Relaxed structures from a DFT study of B on Te's site in ZnTe (F-43m)

They can include metastable forms and reference structures, such as a clean host or a free molecule. Learned potentials proposed many of the starting structures, and made any amorphous part.

A periodic cell (BTe26Zn27, charge +1, atomic moments summing to 1.3 μB), relaxed in r2SCAN+rVV10 with forces of up to 0.20 eV/Å left:
54
Lattice="9.1221 0 -9.1221 0 9.1221 -9.1221 9.1221 9.1221 0" pbc="T T T"
Zn 12.025 11.982 -17.987
Te 13.665 13.662 -16.708
Te 16.7 16.69 -16.698
B 11.053 11.047 -16.357
Zn 11.972 9.413 -15.307
Zn 9.418 11.967 -15.291
Zn 15.243 12.216 -15.186
Zn 12.207 15.252 -15.185
Te 10.652 7.665 -13.717
Te 7.663 10.653 -13.711
Te 13.65 10.707 -13.709
Te 10.687 13.674 -13.695
Te 16.755 13.706 -13.651
Te 13.721 16.748 -13.658
Zn 6.111 6.114 -12.128
Zn 9.113 9.128 -12.14
Zn 12.193 12.219 -12.108
Te 13.666 7.605 -10.658
Te 16.674 10.686 -10.702
Te 10.684 16.684 -10.673
Te 10.695 4.496 -10.563
Te 7.623 7.597 -10.595
Te 4.525 10.652 -10.583
Te 10.65 10.652 -10.645
Te 7.599 13.668 -10.648
Te 13.718 13.714 -10.593
Zn 6.101 3.076 -9.059
Zn 3.067 6.098 -9.055
Zn 9.148 6.057 -9.101
Zn 6.069 9.128 -9.103
Zn 12.153 9.142 -9.118
Zn 9.123 12.159 -9.117
Te 10.659 7.598 -7.596
Te 7.597 10.648 -7.593
Te 13.684 10.638 -7.605
Te 10.639 13.674 -7.602
Te 7.709 4.478 -7.545
Te 4.497 7.682 -7.549
Zn 6.085 0.053 -6.063
Zn 0.046 6.083 -6.06
Zn 6.084 6.076 -6.106
Zn 9.137 9.14 -6.101
Zn 12.162 12.162 -6.087
Te 4.556 4.552 -4.571
Te 7.596 7.598 -4.586
Te 10.646 10.636 -4.566
Zn 3.035 6.085 -3.052
Zn 9.098 6.065 -3.076
Zn 6.032 9.117 -3.105
Zn 3.069 0.048 -3.049
Zn 6.072 3.048 -3.042
Zn 0.065 3.077 -3.037
Zn 8.767 8.791 -0.373
Zn 6.049 6.07 -0.035

A periodic cell (BTe26Zn27, atomic moments summing to 0.6 μB), relaxed in r2SCAN+rVV10 with forces of up to 0.19 eV/Å left:
54
Lattice="9.1221 0 -9.1221 0 9.1221 -9.1221 9.1221 9.1221 0" pbc="T T T"
Zn 9.26 9.433 -18.013
Te 16.749 16.758 -16.753
Te 13.72 13.694 -16.699
B 10.345 10.254 -16.474
Zn 11.899 9.477 -15.355
Zn 9.356 11.855 -15.428
Zn 9.113 6.109 -15.215
Te 7.648 10.597 -13.761
Te 10.607 13.6 -13.764
Te 10.65 7.647 -13.742
Te 13.669 10.615 -13.715
Te 16.723 13.686 -13.697
Te 13.655 16.702 -13.691
Zn 9.119 9.096 -12.168
Zn 12.177 12.182 -12.202
Zn 15.188 15.197 -12.169
Te 10.606 4.575 -10.707
Te 13.688 7.593 -10.667
Te 4.609 10.607 -10.711
Te 10.643 10.639 -10.674
Te 7.615 13.687 -10.673
Te 7.593 7.578 -10.644
Te 16.735 10.615 -10.641
Te 13.663 13.692 -10.648
Te 10.592 16.797 -10.606
Zn 6.1 3.064 -9.153
Zn 12.176 9.145 -9.152
Zn 9.104 6.077 -9.099
Zn 3.043 6.158 -9.147
Zn 6.095 9.103 -9.095
Zn 9.149 12.185 -9.147
Te 7.676 4.471 -7.592
Te 10.657 7.6 -7.635
Te 4.488 7.693 -7.579
Te 7.625 10.649 -7.631
Te 13.691 10.641 -7.626
Te 10.646 13.71 -7.627
Zn 6.085 6.108 -6.15
Zn 12.114 6.075 -6.074
Zn 9.133 9.124 -6.109
Zn 15.18 9.091 -6.104
Zn 6.107 12.125 -6.065
Zn 12.168 12.183 -6.127
Te 4.576 4.566 -4.605
Te 7.614 7.588 -4.599
Te 10.652 10.647 -4.601
Zn 6.148 3.065 -3.122
Zn 3.05 6.132 -3.11
Zn 9.159 6.102 -3.064
Zn 6.097 9.125 -3.068
Zn 12.113 9.103 -3.062
Zn 9.09 12.119 -3.076
Zn 3.357 3.352 -0.331
Zn 6.121 6.121 -0.021

A periodic cell (BTe26Zn27, charge -1), relaxed in r2SCAN+rVV10:
54
Lattice="9.1221 0 -9.1221 0 9.1221 -9.1221 9.1221 9.1221 0" pbc="T T T"
Zn 9.413 9.382 -17.973
Te 13.71 13.697 -16.687
Te 16.763 16.774 -16.75
B 10.371 10.361 -16.465
Zn 11.88 9.375 -15.514
Zn 9.43 11.913 -15.545
Zn 9.104 6.115 -15.204
Zn 6.107 9.131 -15.205
Te 13.615 10.558 -13.756
Te 7.657 10.688 -13.761
Te 10.583 13.63 -13.755
Te 10.646 7.653 -13.741
Te 16.72 13.666 -13.699
Te 13.684 16.718 -13.705
Zn 12.143 6.137 -12.217
Zn 9.103 9.133 -12.208
Zn 15.212 9.181 -12.185
Zn 12.176 12.173 -12.249
Zn 15.187 15.184 -12.17
Te 10.588 4.573 -10.691
Te 7.598 7.595 -10.671
Te 13.684 7.606 -10.666
Te 4.575 10.599 -10.681
Te 10.641 10.651 -10.684
Te 7.599 13.697 -10.663
Te 13.675 13.654 -10.662
Te 16.775 10.566 -10.595
Te 10.605 16.761 -10.622
Zn 6.14 3.053 -9.158
Zn 3.068 6.13 -9.169
Zn 12.173 9.154 -9.15
Zn 9.079 6.084 -9.099
Zn 15.238 6.136 -9.122
Zn 6.091 9.088 -9.099
Zn 9.144 12.19 -9.148
Te 7.646 4.517 -7.577
Te 4.528 7.639 -7.592
Te 10.649 7.605 -7.631
Te 7.614 10.645 -7.626
Te 13.701 10.654 -7.621
Te 10.647 13.717 -7.624
Zn 6.092 6.098 -6.139
Zn 12.112 6.08 -6.056
Zn 9.118 9.115 -6.094
Zn 12.17 12.189 -6.117
Zn 6.069 12.099 -6.045
Te 4.56 4.576 -4.579
Te 7.595 7.598 -4.574
Te 10.646 10.645 -4.593
Zn 6.116 3.05 -3.095
Zn 9.165 6.096 -3.069
Zn 12.116 9.082 -3.066
Zn 9.068 12.1 -3.047
Zn 3.284 3.304 -0.26

A periodic cell (BTe63Zn64, charge +1, atomic moments summing to 1.3 μB), relaxed in r2SCAN+rVV10:
128
Lattice="-12.1628 0 12.1628 0 12.1628 12.1628 -12.1628 12.1628 0" pbc="T T T"
Zn -3.033 3.079 0.057
Zn -9.097 9.13 0.057
Zn -6.085 3.042 3.041
Zn -9.122 6.079 3.042
Zn -3.043 0.048 3.062
Zn -12.12 9.125 3.059
Te -10.629 10.728 4.508
Te -13.613 13.7 4.521
Te -4.554 4.554 4.553
Te -7.611 7.612 4.553
Zn -6.11 12.154 6.05
Zn -3.021 3.046 6.06
Zn -12.153 6.093 6.088
Zn -6.088 6.084 6.066
Zn -0.016 6.069 6.058
Zn -15.191 9.137 6.096
Zn -3.056 9.119 6.066
Zn -9.133 9.155 6.051
Zn -18.234 12.173 6.085
Zn -12.166 12.167 6.094
Te -7.604 4.554 7.602
Te -10.634 7.608 7.609
Te -4.569 7.593 7.592
Te -13.672 10.645 7.624
Te -7.615 10.65 7.593
Te -16.714 13.683 7.611
Te -10.634 13.695 7.6
Te -13.677 16.714 7.599
Zn -9.092 0.051 9.117
Zn -6.103 3.043 9.14
Zn -12.105 3.079 9.119
Zn -15.185 6.098 9.139
Zn -9.123 6.058 9.141
Zn -3.048 6.079 9.11
Zn -18.231 9.138 9.138
Zn -12.151 9.123 9.144
Zn -6.093 9.121 9.101
Zn -15.2 12.17 9.143
Zn -9.126 12.176 9.125
Zn -12.155 15.203 9.128
Zn -9.12 18.265 9.15
Te -7.611 7.602 10.641
Te -4.57 10.644 10.63
Te -7.601 13.692 10.642
Te -16.723 16.713 10.644
Te -10.641 16.73 10.647
Te -13.687 19.764 10.636
Te -10.587 4.489 10.726
Te -13.659 7.591 10.673
Te -16.722 10.649 10.67
Te -10.635 10.653 10.655
Te -19.809 13.71 10.712
Te -13.674 13.687 10.654
Zn -0.326 11.855 11.825
Zn -6.099 6.071 12.139
Zn -3.076 9.103 12.145
Zn -12.142 6.046 12.176
Zn -18.234 6.094 12.175
Zn -15.19 9.124 12.176
Zn -9.125 9.129 12.173
Zn -18.263 12.167 12.177
Zn -12.155 12.174 12.173
Zn -6.091 12.174 12.155
Zn -15.202 15.201 12.172
Zn -9.122 15.212 12.165
Zn -12.17 18.244 12.158
Zn -21.428 15.014 12.413
Te -13.568 4.467 13.737
Te -16.714 7.605 13.7
Te -10.632 7.595 13.691
Te -7.595 10.648 13.683
Te -19.853 10.746 13.727
Te -13.673 10.651 13.691
Te -16.73 13.691 13.692
Te -10.635 13.691 13.691
Te -4.564 13.683 13.68
Te -19.787 16.703 13.695
Te -13.683 16.727 13.684
Te -7.597 16.727 13.681
Te -16.742 19.746 13.682
Te -10.646 19.759 13.682
Te -13.706 22.785 13.716
B -22.42 14.081 14.026
Zn -21.479 12.453 15.084
Zn -24.043 14.99 15.098
Zn -15.162 6.044 15.191
Zn -12.152 9.128 15.198
Zn -6.069 9.147 15.203
Zn -18.281 9.161 15.19
Zn -15.202 12.176 15.198
Zn -9.119 12.167 15.203
Zn -18.222 15.242 15.219
Zn -12.162 15.211 15.203
Zn -21.251 18.271 15.223
Zn -15.183 18.261 15.203
Te -13.68 7.599 16.712
Te -16.732 10.648 16.711
Te -10.638 10.645 16.724
Te -19.792 13.727 16.701
Te -13.683 13.69 16.723
Te -7.596 13.677 16.727
Te -22.776 16.704 16.702
Te -16.703 16.748 16.739
Te -10.645 16.726 16.728
Te -19.743 19.791 16.741
Te -13.669 19.783 16.729
Te -16.703 22.817 16.729
Zn -12.165 12.17 18.228
Zn -15.189 15.215 18.249
Zn -9.12 15.204 18.237
Zn -9.118 9.146 18.252
Zn -21.26 15.245 18.277
Zn -18.228 18.267 18.261
Te -16.752 13.692 19.735
Te -22.799 19.745 19.744
Te -13.688 10.641 19.752
Te -10.643 13.681 19.757
Te -13.67 16.73 19.779
Te -19.743 16.752 19.796
Te -16.706 19.78 19.784
Te -19.754 22.817 19.78
Zn -12.173 9.099 21.247
Zn -15.242 12.164 21.238
Zn -18.23 15.216 21.305
Te -13.717 13.734 22.766
Te -16.703 16.731 22.824
Te -19.757 19.787 22.828
Te -22.763 22.78 22.779

A periodic cell (BTe63Zn64, atomic moments summing to 0.6 μB), relaxed in r2SCAN+rVV10:
128
Lattice="-12.1628 0 12.1628 0 12.1628 12.1628 -12.1628 12.1628 0" pbc="T T T"
Zn -6.099 6.096 0.005
Zn -12.18 9.153 3.05
Te -4.551 4.545 4.543
Te -10.631 10.678 4.528
Te -13.646 13.632 4.514
Te -7.6 7.607 4.55
Zn -15.158 15.194 6.034
Zn -6.075 6.083 6.059
Zn -9.129 9.149 6.05
Zn -3.038 9.114 6.075
Zn -12.165 12.125 6.087
Zn -6.096 12.158 6.071
Te -7.599 4.556 7.592
Te -10.649 7.61 7.586
Te -4.564 7.594 7.6
Te -13.696 10.63 7.619
Te -7.607 10.632 7.604
Te -16.699 13.672 7.572
Te -10.65 13.672 7.598
Te -13.676 16.708 7.597
Zn -6.047 3.048 9.086
Zn -9.122 6.101 9.092
Zn -3.03 6.085 9.116
Zn -12.17 9.115 9.134
Zn -6.082 9.12 9.123
Zn -15.208 12.157 9.138
Zn -9.126 12.167 9.12
Zn -3.033 12.162 9.133
Zn -12.152 15.199 9.123
Zn -6.083 15.204 9.126
Zn -9.127 18.256 9.135
Te -10.687 4.57 10.617
Te -7.608 7.587 10.648
Te -10.645 10.636 10.642
Te -4.566 10.636 10.643
Te -19.732 13.631 10.609
Te -13.679 13.676 10.643
Te -7.605 13.678 10.643
Te -16.718 16.715 10.643
Te -10.647 16.725 10.649
Te -13.678 19.767 10.638
Te -13.686 7.58 10.653
Te -16.74 10.64 10.656
Zn -8.813 3.334 11.849
Zn -15.191 3.043 12.159
Zn -12.194 6.067 12.207
Zn -15.211 9.114 12.166
Zn -9.121 9.127 12.164
Zn -3.02 9.144 12.163
Zn -21.296 9.197 12.175
Zn -18.251 12.132 12.222
Zn -12.164 12.159 12.166
Zn -6.081 12.168 12.164
Zn -15.19 15.207 12.165
Zn -9.124 15.205 12.16
Zn -18.221 18.261 12.163
Zn -12.154 18.264 12.172
Zn -24.205 12.476 12.42
Te -13.597 4.446 13.712
Te -16.726 7.595 13.695
Te -10.635 7.59 13.673
Te -13.684 10.631 13.685
Te -7.601 10.64 13.686
Te -19.866 10.75 13.74
Te -16.715 13.686 13.678
Te -10.646 13.679 13.683
Te -4.561 13.674 13.687
Te -19.743 16.727 13.729
Te -13.679 16.728 13.686
Te -7.611 16.722 13.685
Te -16.712 19.772 13.69
Te -10.648 19.788 13.689
Te -13.658 22.833 13.66
B -23.105 13.28 13.958
Zn -24.109 14.872 15.015
Zn -21.56 12.503 15.091
Zn -15.161 6.038 15.174
Zn -9.171 6.07 15.234
Zn -12.158 9.116 15.202
Zn -6.099 9.113 15.209
Zn -18.29 9.173 15.17
Zn -15.203 12.161 15.206
Zn -9.127 12.162 15.203
Zn -18.231 15.156 15.243
Zn -12.165 15.205 15.205
Zn -6.084 15.198 15.193
Zn -15.201 18.241 15.211
Zn -9.132 18.261 15.194
Zn -15.216 24.284 15.193
Te -22.829 16.616 16.647
Te -13.674 7.583 16.714
Te -16.726 10.635 16.719
Te -10.646 10.638 16.725
Te -19.798 13.662 16.711
Te -13.687 13.681 16.726
Te -7.604 13.678 16.722
Te -16.73 16.724 16.728
Te -10.647 16.73 16.72
Te -19.779 19.743 16.728
Te -13.685 19.764 16.728
Te -16.743 22.793 16.733
Zn -12.169 12.161 18.245
Zn -6.104 12.154 18.249
Zn -21.281 15.207 18.237
Zn -15.211 15.2 18.25
Zn -9.126 15.208 18.234
Zn -24.308 18.198 18.206
Zn -12.174 18.239 18.245
Zn -9.132 9.116 18.25
Zn -18.257 18.237 18.258
Zn -15.212 21.279 18.252
Te -13.684 10.634 19.764
Te -16.73 13.669 19.765
Te -10.64 13.686 19.757
Te -19.779 16.72 19.778
Te -13.688 16.717 19.775
Te -22.821 19.752 19.762
Te -16.734 19.761 19.773
Te -19.783 22.8 19.783
Zn -9.184 12.131 21.294
Zn -12.2 15.153 21.279
Zn -15.217 18.238 21.294
Zn -24.302 21.327 21.32
Zn -18.258 21.281 21.299
Te -13.671 13.655 22.836
Te -16.735 16.723 22.824
Te -19.792 19.789 22.83
Te -22.866 22.898 22.896

A periodic cell (BTe26Zn27, atomic moments summing to 0.6 μB), relaxed in r2SCAN+rVV10 with forces of up to 0.14 eV/Å left:
54
Lattice="9.1221 0 -9.1221 0 9.1221 -9.1221 9.1221 9.1221 0" pbc="T T T"
Zn 15.217 15.191 -18.206
Zn 9.378 9.518 -18.035
Zn 11.867 11.875 -17.951
Te 13.622 13.578 -16.755
Te 16.78 16.769 -16.769
B 10.636 10.511 -16.736
Zn 11.913 9.555 -15.39
Zn 9.451 11.86 -15.444
Zn 9.128 6.139 -15.203
Zn 6.114 9.097 -15.21
Zn 15.19 12.169 -15.183
Zn 12.18 15.149 -15.196
Te 10.689 7.647 -13.721
Te 7.664 10.617 -13.727
Te 13.677 10.6 -13.685
Te 10.628 13.589 -13.727
Te 16.742 13.684 -13.69
Te 13.689 16.698 -13.686
Zn 6.088 6.072 -12.156
Zn 12.152 6.077 -12.159
Zn 9.134 9.096 -12.164
Zn 6.093 12.158 -12.151
Zn 12.193 12.17 -12.161
Zn 9.158 15.193 -12.152
Zn 9.11 3.042 -12.14
Zn 3.045 9.095 -12.139
Te 10.672 4.468 -10.58
Te 7.607 7.573 -10.625
Te 13.688 7.56 -10.63
Te 4.513 10.622 -10.583
Te 10.657 10.62 -10.639
Te 16.74 10.595 -10.629
Te 7.617 13.651 -10.627
Te 13.688 13.686 -10.612
Te 10.604 16.762 -10.596
Zn 6.117 3.041 -9.123
Zn 9.119 6.027 -9.114
Zn 3.046 6.141 -9.111
Zn 6.068 9.105 -9.104
Zn 12.171 9.107 -9.108
Zn 9.15 12.146 -9.096
Te 7.683 4.45 -7.554
Te 10.65 7.558 -7.597
Te 7.605 10.622 -7.588
Te 13.697 10.622 -7.598
Te 10.652 13.687 -7.592
Te 4.511 7.66 -7.547
Zn 6.084 6.078 -6.095
Zn 9.138 9.109 -6.078
Zn 12.159 12.144 -6.085
Te 4.565 4.529 -4.559
Te 7.614 7.561 -4.56
Te 10.646 10.621 -4.547
Zn 6.09 9.105 -3.034

A periodic cell (BTe26Zn27, charge +1, net moment 2 μB), relaxed in HSE06 with forces of up to 0.12 eV/Å left:
54
Lattice="9.1221 0 -9.1221 0 9.1221 -9.1221 9.1221 9.1221 0" pbc="T T T"
Zn 12.073 12.046 -18.022
Te 13.664 13.664 -16.677
Te 16.677 16.669 -16.7
B 11.101 11.1 -16.271
Zn 12.091 9.337 -15.295
Zn 9.344 12.07 -15.289
Zn 15.266 12.203 -15.178
Zn 12.194 15.263 -15.167
Te 10.672 7.674 -13.735
Te 7.676 10.653 -13.729
Te 13.665 10.716 -13.698
Te 10.691 13.676 -13.687
Te 16.765 13.719 -13.653
Te 13.718 16.761 -13.649
Zn 9.132 9.121 -12.153
Zn 6.111 6.113 -12.132
Zn 12.189 12.209 -12.092
Te 13.657 7.601 -10.657
Te 16.664 10.69 -10.706
Te 10.671 16.675 -10.681
Te 10.68 4.498 -10.564
Te 7.634 7.607 -10.614
Te 10.649 10.648 -10.64
Te 4.518 10.65 -10.572
Te 7.597 13.661 -10.647
Te 13.718 13.718 -10.597
Zn 6.088 3.065 -9.065
Zn 3.055 6.085 -9.066
Zn 9.141 6.061 -9.104
Zn 6.088 9.12 -9.111
Zn 12.151 9.132 -9.115
Zn 9.128 12.154 -9.115
Te 7.682 4.503 -7.562
Te 10.656 7.598 -7.593
Te 4.517 7.668 -7.573
Te 7.601 10.648 -7.595
Te 13.681 10.637 -7.601
Te 10.641 13.675 -7.6
Zn 6.082 0.045 -6.069
Zn 0.053 6.088 -6.068
Zn 6.074 6.076 -6.082
Zn 9.129 9.129 -6.097
Zn 12.162 12.159 -6.088
Te 4.554 4.552 -4.567
Te 7.589 7.603 -4.584
Te 10.645 10.638 -4.572
Zn 3.036 6.08 -3.053
Zn 9.08 6.058 -3.081
Zn 6.029 9.104 -3.093
Zn 3.053 0.046 -3.045
Zn 6.077 3.047 -3.049
Zn 0.056 3.064 -3.043
Zn 8.717 8.747 -0.403
Zn 6.034 6.051 -0.048

A periodic cell (BTe26Zn27, net moment 1 μB), relaxed in HSE06:
54
Lattice="9.1221 0 -9.1221 0 9.1221 -9.1221 9.1221 9.1221 0" pbc="T T T"
Zn 9.228 9.42 -18.049
Te 16.748 16.759 -16.759
Te 13.726 13.696 -16.702
B 10.328 10.223 -16.473
Zn 9.346 11.881 -15.38
Zn 11.909 9.471 -15.305
Zn 18.234 15.231 -15.223
Te 7.654 10.588 -13.758
Te 10.621 13.612 -13.754
Te 10.644 7.645 -13.738
Te 13.669 10.626 -13.703
Te 16.723 13.693 -13.699
Te 13.661 16.704 -13.693
Zn 9.122 9.087 -12.156
Zn 12.186 12.192 -12.186
Zn 15.19 15.198 -12.165
Te 10.602 4.582 -10.717
Te 13.683 7.588 -10.666
Te 4.618 10.599 -10.729
Te 10.647 10.642 -10.676
Te 16.724 10.618 -10.653
Te 7.618 13.681 -10.678
Te 7.589 7.58 -10.632
Te 13.666 13.71 -10.631
Te 10.584 16.8 -10.608
Zn 6.103 3.065 -9.157
Zn 12.171 9.143 -9.151
Zn 9.103 6.072 -9.098
Zn 3.042 6.174 -9.137
Zn 6.081 9.101 -9.088
Zn 9.153 12.18 -9.146
Te 7.68 4.468 -7.587
Te 10.652 7.603 -7.634
Te 4.487 7.704 -7.558
Te 7.621 10.65 -7.633
Te 13.696 10.643 -7.629
Te 10.647 13.714 -7.628
Zn 6.087 6.102 -6.152
Zn 12.122 6.08 -6.08
Zn 9.129 9.124 -6.11
Zn 15.183 9.086 -6.109
Zn 6.108 12.124 -6.067
Zn 12.167 12.181 -6.133
Te 4.577 4.564 -4.61
Te 7.612 7.586 -4.6
Te 10.65 10.649 -4.607
Zn 6.153 3.063 -3.138
Zn 3.053 6.125 -3.119
Zn 9.159 6.1 -3.064
Zn 6.091 9.103 -3.071
Zn 12.106 9.097 -3.067
Zn 9.089 12.12 -3.084
Zn 3.386 3.368 -0.369
Zn 6.128 6.116 -0.026

A periodic cell (BTe26Zn27, charge +1, net moment 2 μB), relaxed in DD-RSH-CAM with forces of up to 0.12 eV/Å left:
54
Lattice="9.1221 0 -9.1221 0 9.1221 -9.1221 9.1221 9.1221 0" pbc="T T T"
Zn 12.069 12.041 -18.061
Te 13.656 13.657 -16.685
Te 16.686 16.679 -16.691
B 11.092 11.083 -16.283
Zn 12.086 9.298 -15.295
Zn 9.312 12.067 -15.288
Zn 15.263 12.203 -15.179
Zn 12.195 15.26 -15.17
Te 10.665 7.668 -13.726
Te 7.669 10.652 -13.72
Te 13.654 10.715 -13.706
Te 10.688 13.672 -13.692
Te 16.761 13.719 -13.653
Te 13.72 16.758 -13.651
Zn 6.111 6.112 -12.133
Zn 9.128 9.119 -12.145
Zn 12.191 12.21 -12.091
Te 13.668 7.607 -10.653
Te 16.669 10.697 -10.703
Te 10.68 16.686 -10.674
Te 10.682 4.506 -10.574
Te 7.632 7.604 -10.608
Te 4.525 10.651 -10.583
Te 10.65 10.652 -10.641
Te 7.601 13.673 -10.642
Te 13.72 13.721 -10.595
Zn 6.088 3.063 -9.066
Zn 3.053 6.082 -9.066
Zn 9.145 6.062 -9.103
Zn 6.089 9.121 -9.11
Zn 12.15 9.13 -9.12
Zn 9.124 12.153 -9.12
Te 7.677 4.509 -7.562
Te 10.659 7.601 -7.592
Te 4.522 7.662 -7.573
Te 13.679 10.635 -7.604
Te 7.602 10.652 -7.594
Te 10.637 13.672 -7.602
Zn 6.079 0.045 -6.069
Zn 0.051 6.083 -6.067
Zn 6.078 6.077 -6.076
Zn 9.127 9.127 -6.098
Zn 12.159 12.154 -6.089
Te 4.552 4.55 -4.567
Te 7.596 7.609 -4.573
Te 10.643 10.636 -4.572
Zn 3.054 0.043 -3.05
Zn 9.091 6.058 -3.079
Zn 6.026 9.114 -3.096
Zn 0.055 3.065 -3.046
Zn 6.081 3.051 -3.046
Zn 3.041 6.082 -3.05
Zn 8.743 8.774 -0.379
Zn 6.035 6.051 -0.037

A periodic cell (BTe26Zn27, net moment 1 μB), relaxed in DD-RSH-CAM with forces of up to 0.13 eV/Å left:
54
Lattice="9.1221 0 -9.1221 0 9.1221 -9.1221 9.1221 9.1221 0" pbc="T T T"
Te 16.756 16.771 -16.77
Te 13.717 13.686 -16.688
B 10.361 10.239 -16.511
Zn 9.366 11.892 -15.398
Zn 11.944 9.488 -15.306
Zn 9.118 6.119 -15.228
Te 7.666 10.593 -13.77
Te 10.616 13.612 -13.752
Te 10.656 7.66 -13.749
Te 13.683 10.631 -13.686
Te 16.729 13.705 -13.704
Te 13.663 16.705 -13.691
Zn 9.121 9.085 -12.16
Zn 12.188 12.196 -12.181
Zn 15.189 15.195 -12.165
Te 10.592 4.572 -10.709
Te 13.676 7.576 -10.658
Te 4.613 10.591 -10.723
Te 10.647 10.643 -10.68
Te 16.709 10.622 -10.667
Te 7.609 13.677 -10.673
Te 7.586 7.579 -10.632
Te 13.66 13.721 -10.622
Te 10.57 16.803 -10.61
Zn 6.1 3.068 -9.157
Zn 12.173 9.146 -9.154
Zn 9.1 6.071 -9.096
Zn 3.036 6.185 -9.131
Zn 6.081 9.098 -9.084
Zn 9.155 12.181 -9.149
Zn 9.225 0.308 -8.964
Te 7.682 4.467 -7.579
Te 10.655 7.606 -7.637
Te 13.699 10.644 -7.629
Te 7.623 10.653 -7.635
Te 10.647 13.715 -7.628
Te 4.486 7.711 -7.544
Zn 6.083 6.095 -6.153
Zn 12.119 6.08 -6.076
Zn 9.131 9.125 -6.112
Zn 15.185 9.085 -6.11
Zn 6.116 12.123 -6.061
Zn 12.169 12.181 -6.133
Te 4.573 4.561 -4.6
Te 7.615 7.583 -4.604
Te 10.653 10.652 -4.607
Zn 6.155 3.05 -3.14
Zn 3.041 6.12 -3.117
Zn 9.155 6.092 -3.062
Zn 6.088 9.082 -3.068
Zn 12.103 9.092 -3.067
Zn 9.084 12.119 -3.09
Zn 3.346 3.326 -0.329
Zn 6.123 6.108 -0.015

A periodic cell (BTe26Zn27, charge +1, atomic moments summing to 1.2 μB), relaxed in r2SCAN+rVV10 with forces of up to 0.27 eV/Å left:
54
Lattice="9.1221 0 -9.1221 0 9.1221 -9.1221 9.1221 9.1221 0" pbc="T T T"
Zn 12.069 12.04 -18.036
Te 13.677 13.678 -16.693
Te 16.689 16.687 -16.691
B 11.043 11.038 -16.332
Zn 12.074 9.329 -15.291
Zn 9.342 12.055 -15.286
Zn 15.256 12.202 -15.186
Zn 12.193 15.257 -15.175
Te 10.669 7.659 -13.725
Te 7.666 10.657 -13.722
Te 13.676 10.703 -13.692
Te 10.676 13.693 -13.677
Te 16.754 13.71 -13.659
Te 13.716 16.747 -13.654
Zn 9.133 9.13 -12.159
Zn 6.112 6.114 -12.13
Zn 12.183 12.205 -12.109
Te 13.658 7.6 -10.651
Te 16.674 10.686 -10.695
Te 10.678 16.693 -10.67
Te 10.688 4.503 -10.572
Te 7.638 7.608 -10.61
Te 10.65 10.648 -10.641
Te 4.524 10.653 -10.583
Te 7.595 13.656 -10.647
Te 13.709 13.709 -10.606
Zn 6.091 3.072 -9.068
Zn 3.056 6.089 -9.069
Zn 9.143 6.057 -9.103
Zn 6.084 9.128 -9.115
Zn 12.15 9.135 -9.112
Zn 9.127 12.156 -9.115
Te 7.679 4.502 -7.551
Te 10.649 7.594 -7.594
Te 4.52 7.665 -7.572
Te 7.6 10.644 -7.596
Te 13.686 10.643 -7.606
Te 10.645 13.673 -7.602
Zn 6.079 0.052 -6.063
Zn 0.05 6.087 -6.066
Zn 6.075 6.08 -6.081
Zn 9.132 9.134 -6.096
Zn 12.16 12.157 -6.086
Te 4.555 4.545 -4.571
Te 7.598 7.6 -4.584
Te 10.639 10.64 -4.561
Zn 3.039 6.078 -3.051
Zn 9.087 6.069 -3.062
Zn 6.036 9.106 -3.087
Zn 3.061 0.048 -3.048
Zn 6.076 3.04 -3.049
Zn 0.052 3.073 -3.039
Zn 8.753 8.783 -0.367
Zn 6.049 6.063 -0.038
